Calculated properties

cotunnite hafnium dioxide (space group #62), (001) in-plane biaxial strain of +1.2% by PBEsol → atomic volume 10 Å3/atom [measured: unstrained HfO2 (P21/c): volume 11.53 Å³/atom (diffraction)]
half-Heusler LiInGe by OFR2 → atomic volume 21 Å3/atom